{"formula": "ordered Cd0.8Hg0.2S", "sg": "Imm2", "case": "+3% isotropic strain within the (001) plane", "xc": "Stillinger-Weber (force field)", "lowest optical phonon at the zone centre (negative if imaginary) [cm⁻¹]": 66.10}
{"formula": "In6Ga2Te7S", "sg": "Amm2", "xc": "PET-OMat-S (machine-learned potential)", "lowest optical phonon at the zone centre (negative if imaginary) [cm⁻¹]": -28.10}
{"formula": "Ni2In-type MnCoGe", "case": "+0.8% isotropic strain within the (0001) plane", "xc": "DFT (PBE)", "strain normal to the (0001) plane [%]": -0.423}
{"formula": "CaSnHf2O6", "sg": "P4/mmm", "case": "at the lattice parameters of PbSnHf2O6", "xc": "DFT (PBEsol)", "calculated smallest direct gap [eV]": 2.779}
{"formula": "zinc chloride", "sg": "R-3m", "case": "at the lattice parameters of MnCl2", "xc": "rev-vdW-DF2", "remark": "doubtful", "hole mass (harmonic mean over directions) [m_e]": 1.719}
{"formula": "Fe2Co2Ni", "sg": "I4mm", "case": "+1.2% shear strain between [110] and [001]", "xc": "EAM (force field)", "energy relative to the unstrained cell [meV/atom]": 0.619, "shear stress [GPa]": 1.456}
{"formula": "W3Nb2", "sg": "C2/m", "xc": "PET-MAD-S 1.6 (machine-learned potential)", "formation energy [eV/atom]": 0.0}
{"formula": "ordered MnSe0.5Te0.5", "sg": "Cm", "case": "+2% isotropic strain within the (010) plane", "xc": "DFT (PBEsol)", "volume [Å³/atom]": 26}
{"formula": "wurtzite GaAs", "sg": "P63mc", "case": "-0.75% uniaxial strain along [11-20]", "xc": "r2SCAN meta-GGA", "volume [Å³/atom]": 23, "measured": "unstrained GaAs (F-43m): volume = 22.59 Å³/atom (diffraction)"}
{"formula": "LaBiAl2O6", "sg": "P-3m1", "xc": "DFT (PBE)", "remark": "without LO-TO splitting", "highest zone-center phonon frequency [cm-1]": 840}
{"formula": "Bi2Sb", "sg": "C2/m", "xc": "DFT (PBEsol)", "shortest distance from Sb to its first shell of neighbours [Å]": 2.929, "longest distance from Sb to its first shell of neighbours [Å]": 3.384}
{"formula": "Cu6CSe", "sg": "P-6m2", "xc": "r2SCAN meta-GGA", "density of states within about 0.2 eV of the Fermi level [states/eV per atom]": 0.178}
{"formula": "Sn3Ge4Se4Te3", "sg": "R3m", "case": "under biaxial strain of +2.4% in the (0001) plane, other dimensions fixed", "xc": "DFT (PBEsol)", "energy relative to the unstrained cell [meV/atom]": 10.26, "mean in-plane stress, positive in tension [GPa]": 2.635}
{"formula": "cuprous oxide", "sg": "Pn-3m", "case": "under biaxial strain of +2.4% in the (111) plane, other dimensions fixed", "xc": "DFT (PBE)", "mean distance to the nearest neighbour [Å]": 1.894, "shortest distance from Cu to its first shell of neighbours [Å]": 1.891, "longest distance from Cu to its first shell of neighbours [Å]": 1.897}
{"formula": "InGa3Se2S2", "sg": "P3m1", "case": "1.5 GPa", "xc": "PBE+D3(BJ)", "lattice constant a [Å]": 3.715, "lattice constant c [Å]": 15.52, "density [g/cm³]": 4.889, "mean distance to the nearest neighbour [Å]": 2.441, "shortest distance from In to its first shell of neighbours [Å]": 2.493, "longest distance from In to its first shell of neighbours [Å]": 2.602}
{"formula": "SnGeSeTe", "sg": "P4/mmm", "xc": "DFT (PBE)", "volume [Å³/atom]": 28}
{"formula": "cobalt monosilicide", "sg": "F-43m", "xc": "PET-OMat-S (machine-learned potential)", "volume [Å³/atom]": 16}
{"formula": "Sc3AlN4", "sg": "R-3m", "case": "-1% uniaxial strain along [11-20]", "xc": "PET-OMat-S (machine-learned potential)", "energy relative to the unstrained cell [meV/atom]": 1.173, "uniaxial stress, positive in tension [GPa]": -3.512}
{"formula": "LaAg2Al3", "sg": "P6/mmm", "xc": "DFT (PBEsol)", "density of states within about 0.2 eV of the Fermi level [states/eV per atom]": 0.300, "shear modulus (Hill average) [GPa]": 54.64, "Young's modulus (Hill average) [GPa]": 137.0, "elastic constant C11 [GPa]": 155.1, "elastic constant C12 [GPa]": 55.15, "elastic constant C13 [GPa]": 58.36}
{"formula": "PbTiO2Te", "sg": "I4mm", "case": "10 GPa", "xc": "r2SCAN meta-GGA", "volume [Å³/atom]": 16}
{"formula": "YFe3", "sg": "R-3m", "case": "+1% biaxial strain in the (0001) plane", "xc": "DFT (PBEsol)", "lattice constant a [Å]": 5.031, "lattice constant c [Å]": 23.66, "density [g/cm³]": 7.389, "mean distance to the nearest neighbour [Å]": 2.529, "shortest distance from Y to its first shell of neighbours [Å]": 2.900, "longest distance from Y to its first shell of neighbours [Å]": 3.359, "measured": "unstrained YFe3 (PuNi3 type, R-3m): a = 5.133, c = 24.6 Å"}
{"formula": "rutile vanadium dioxide", "sg": "P4_2/mnm", "case": "-1.2% isotropic strain within the (001) plane", "xc": "DFT (PBE)", "strain normal to the (001) plane [%]": 0.846}
{"formula": "WPdGe2", "sg": "P2_1", "xc": "PET-OMat-S (machine-learned potential)", "formation energy [eV/atom]": -0.1}
{"formula": "Zr4N4Cl3Br", "case": "sheet", "xc": "DFT (PBE)", "remark": "doubtful", "ionization energy [eV]": 6.5}
{"formula": "palladium", "sg": "Fm-3m", "xc": "r2SCAN meta-GGA", "density of states within about 0.2 eV of the Fermi level [states/eV per atom]": 2.060, "mean Fermi velocity [10⁵ m/s]": 2.927}
{"formula": "YRh2Si2", "sg": "I4/mmm", "case": "6 GPa", "xc": "r2SCAN meta-GGA", "lowest optical phonon at the zone centre (negative if imaginary) [cm⁻¹]": 147.7}
{"formula": "GeVCSn", "sg": "R3m", "xc": "vdW-DF-cx", "density of states within about 0.2 eV of the Fermi level [states/eV per atom]": 0.592, "mean Fermi velocity [10⁵ m/s]": 5.051}
{"formula": "PtCoO2", "sg": "R-3m", "xc": "DFT (PBEsol)", "mean Fermi velocity [10⁵ m/s]": 5.983}
{"formula": "ScTlS2", "sg": "P6_3/mmc", "xc": "optB88-vdW", "remark": "doubtful", "mean electron effective mass [m_e]": 1.31}
{"formula": "ordered W0.5Mo0.5N", "sg": "Cc", "case": "+0.5% isotropic strain within the (010) plane", "xc": "r2SCAN meta-GGA", "volume [Å³/atom]": 10}
{"formula": "Ga3As2Sb", "sg": "P3m1", "xc": "DFT (PBE)", "volume [Å³/atom]": 26}
{"formula": "MgAuGa", "sg": "P-62m", "case": "-2% biaxial strain in the (11-20) plane", "xc": "DFT (PBEsol)", "volume [Å³/atom]": 17, "measured": "unstrained MgAuGa (P-62m): volume = 17.62 Å³/atom (296 K, diffraction)"}